Computed values

We ran r²SCAN on Ga2AlB2P5 in No. 8 and found that its V/N is 16.6 Å^3/atom.
When Au3Ag in No. 139 is calculated with HISS, the N(E) within ~0.2 eV of E_F is 0.215 states/eV per atom and the mean magnitude of the group velocity on the Fermi surface is 15.56 10⁵ m/s.
We ran PET-OMat-S (machine-learned potential) on TiNb2Sb in No. 40 and found that its bulk modulus B_0 is 140 GPa.
When zinc-blende ZnSe in F-43m (-1.5% uniaxial strain along [001]) is calculated with PBEsol (remark: doubtful), the static relative permittivity is 10.3. In experiments on unstrained ZnSe (F-43m), the static permittivity is 9.1 (unclamped).
We ran PBEsol+SOC on Pt3Ni2Cd in P4/mmm and found that its magnetic moment per atom is 0.31 μB/atom.
We ran SevenNet-l3i5+D3(BJ) (machine-learned potential) on CsTaOI3Br in No. 1 and found that its heat of formation is -1.54 eV per atom.
When ordered Sn0.1Si0.3Ge0.6 in No. 8 (at a pressure of 8 GPa) is calculated with DD-PBE0, the calculated smallest direct gap is 0.808 eV.
We ran PET-OMAD-S (machine-learned potential) on Zn3AsI3 in No. 6 and found that its bulk modulus B_0 is 26 GPa.
We ran rigid-ion Morse (force field) on CaO in No. 194 (remark: without LO-TO splitting) and found that its highest optical phonon frequency at Γ is 632 cm^-1. When CaO (Fm-3m) is measured, the highest zone-centre phonon is 311 cm⁻¹.
When Sr6TiO8 in No. 225 is calculated with r²SCAN, the m_h* (harmonic average over directions) is 1.355 m_0.
When ZrNiGe in No. 186 is calculated with HSE06, the calculated electronic band gap is 0.00 eV.
We ran PET-MAD-S 1.6 (machine-learned potential) on RbNaS in No. 129 (under uniaxial strain of -0.5% in the [001] direction) and found that its energy difference ΔE with respect to the unstrained lattice is 0.052 meV/atom and its longitudinal stress in uniaxial tension (+) or compression (−) is -0.122 GPa.